First-principles data

Calculations on In2Ga4Bi (space group P2/m) with r²SCAN yield an ε1 at 633 nm of -43 and an imaginary permittivity ε″ at 633 nm of 27.
With r²SCAN, we obtain for LaAmN2 (space group R-3m) a formation energy per atom of -1.4 eV atom⁻¹.
With r²SCAN, we obtain for La2IrGa10 (space group I4/mmm) an interband part of Im ε(ω) at a photon energy of 3 eV of 17 and an interband part of Im ε(ω) at a photon energy of 5 eV of 8.6.
Calculations on trigonal RbTbSe₂O₈ (space group P3̄, no. 147) with r²SCAN (remark: 4f levels left out) yield an E_above_hull of 0.0 meV per atom and a crystal density of 4.09 g/cc.
Calculations on monoclinic Al₃Sc₂Si₂ (space group C2/m, no. 12) with r²SCAN yield an optical reflectivity R at 450 nm of 57 %, an optical reflectivity R at 550 nm of 55 %, an optical reflectivity R at 633 nm of 57 % and an optical reflectivity R at 650 nm of 57 %.
With r²SCAN, we obtain for monoclinic Cu₂Pd₃Mg₂ (space group C2/m, no. 12) a mean Bader atomic volume of magnesium of 5.4 Å³, a mean Bader atomic volume of palladium of 20.9 Å³ and a mean Bader atomic volume of copper of 13.7 Å³.
Calculations on NaCdNpBr6 (space group P-31c) with r2SCAN+U yield an absolute value of the spin moment μS at the Np site (SOC included) of 3.65 μB and a total spin magnetic moment with spin-orbit coupling of 3.88 μB per formula unit.
Calculations on La2NI3 (space group C2/m) with r2SCAN+rVV10 yield a hole DOS mass mdh of 8.1 m_e, an effective valence band density of states (300 K) of 5.8e+20 cm^-3 and an energy spacing of the two uppermost valence bands of 0.02 eV.
As measured, NaCs2As7 (P21/c) has a volume of 32.60 Å³/atom (200 K, diffraction). Calculations on monoclinic NaCs₂As₇ (space group P2₁/c, no. 14) with r2SCAN+rVV10 yield a volume per atom of 32 Å³ per atom.
Calculations on tetragonal AgCuZr₂ (space group P4mm, no. 99) with r²SCAN yield an intraband plasma frequency of 4.58 eV, an rms Fermi velocity ⟨v_F²⟩^(1/2) of 5.16 ×10⁵ m/s, a ρλ of 12.4 ×10⁻¹⁶ Ω m², a minimum plasma energy ħω_p of 4.22 eV, a maximum Drude plasma frequency of 4.76 eV and a ρλ product along the best axis of 11.4 ×10⁻¹⁶ Ω m².
Calculations on hexagonal In₃AuSr₃Ge₂ (space group P6̄2m, no. 189) with r²SCAN yield a formation energy per atom of -0.7 eV atom⁻¹.
Calculations on triclinic C₁₂H₂₃NO₆ (space group P1, no. 1) with r2SCAN+rVV10 yield a nearest-neighbour H–O distance of 0.98 angstrom, a nearest-neighbour C–H distance of 1.09 angstrom, a nearest-neighbour C–O distance of 1.23 angstrom and a nearest-neighbour C–N distance of 1.34 angstrom.